PBEsol predicts that AlGa$_{3}$N$_{2}$P$_{2}$ (P3m1) has a mean atomic volume of 15.5 Å³/atom.
r2SCAN gives RbLiGeF6 (P312) (+2.4% shear strain between [0001] and [1-100]) (remark: without LO-TO splitting) a top zone-centre optical mode of 613 1/cm.
r2SCAN predicts that beta-Ge$_{3}$N$_{4}$ (P6$_{3}$/m) (under +2.4% shear between [1$\bar{1}$00] and [11$\bar{2}$0]) has a frequency of the lowest Γ-point optical mode (negative values denote imaginary frequencies) of 112.4 1/cm, a direction-averaged optical dielectric constant of 4.778 and a n$_{∞}$ (orientational average) of 2.186. As measured, unstrained Ge3N4 (Fd-3m) has a refractive index of 2.4 (Brillouin scattering combined with laser ultrasonics).
r2SCAN gives ZrAs (R3m) a mean atomic volume of 20.5 Å³/atom. In the lab, ZrAs (P63/mmc) shows a volume of 20.16 Å³/atom (diffraction).
PBEsol+DMFT predicts that VRhGe (F$\bar{4}$3m) has a largest persistent d-electron local moment in the paramagnet of 0.089 Bohr magnetons and a largest equal-time local magnetic moment of any d shell of 1.875 Bohr magnetons.
vdW-DF2 gives BaScCuTe3 (Cmcm) an electron effective mass of 0.60 m_0.
r2SCAN predicts that BiSbO$_{3}$ (Pna2$_{1}$) (-3% [100] uniaxial strain) has a cell length a of 5.375 Å, a unit-cell parameter b of 12.67 Å, a unit-cell parameter c of 5.135 Å, a mass per unit volume of 7.191 g/cm³, an average nearest-neighbor distance of 2.017 Å and a d$_{min}$(Sb–first shell) of 1.956 Å.
HSE06 gives TiPtGe (P$\bar{6}$2m) (remark: doubtful: it includes the strain energy of another functional's geometry) an E$_{f}$ of -0.88 eV atom⁻¹.